Simulation summary

formula & symmetry & case & method & remark & result & experimental value \\
\hline
Hf4O & Pm-3m & substitutional Zr on the Hf site (14-fold site), sublattice concentration 1/32 & optPBE-vdW & - & mean density of states in a window of roughly ±0.4 eV centred on E_F 0.762 states/eV per atom & - \\
NbCo & P21/m & - & DFT (r2SCAN) & - & computed band gap 0.00 eV & - \\
4H-Ag & - & (11-20) facet, 4.3 Å thick film & DFT-PBEsol & - & work function Φ 4.41 eV & Ag (Fm-3m): work function = 4.7 eV (photoelectric) \\
Nb2CuAl3 & P63/mmc & - & r2SCAN+rVV10 & - & average volume per atom 15.0 Å^3/atom & - \\
MgZn2O3 & P-3m1 & (11-20) surface, 9.0 Å film & hybrid DFT (HSE06) & - & IP 5.82 eV & - \\
Hf2ZrSnS8 & Pm & - & r2SCAN+D3(BJ) & - & lattice constant a 8.617 angstrom; lattice parameter b 3.638 angstrom; unit-cell edge length c 8.690 angstrom; theoretical density 5.032 g/cm^3; average nearest-neighbor distance 2.536 angstrom; lattice angle β of the conventional cell 94.15 deg & - \\
ZrMo2O8 & P-3m1 & - & r2SCAN+D3(BJ) & doubtful: two programs disagree under rev-vdW-DF2 & elastic modulus C11 85.27 GPa; elastic modulus C12 109.2 GPa; elastic modulus C44 -13.36 GPa & - \\
CoNi5S8 & I-4m2 & neutral S vacancy (next to 4 Ni), 28-atom cell & DFT-PBEsol & - & mean density of states in a window of roughly ±0.4 eV centred on E_F 0.539 states/eV per atom & - \\
In5PAs2Sb2 & Imm2 & substitutional Al on the In site (next to 2 P and 2 Sb), doped with 10% aluminum & DFT (r2SCAN) & - & lattice constant a 4.379 angstrom; lattice parameter b 21.94 angstrom; unit-cell edge length c 6.200 angstrom; ⟨d_NN⟩ (dopant site, 4-fold coordination) 2.559 angstrom; volume change per atom -2.121 % & - \\
Ga2SeTe2 & Cm & substitutional Pb on the Ga site (next to 1 Se and 3 Te), sublattice concentration 1/12 & DFT-PBEsol & - & mean density of states in a window of roughly ±0.4 eV centred on E_F 0.190 states/eV per atom & - \\
Mn2Cr3AlS8 & R-3m & - & Hartree-Fock & - & highest spin moment of any atom 4.764 μ_B & - \\
CrSbS3 & Pnma & - & DFT (LDA) & - & computed widest DOS gap near the Fermi level E_F 0.530 eV; computed E_gap (HOMO-LUMO) 0.530 eV & band gap = 0.9 eV (resistivity against temperature) \\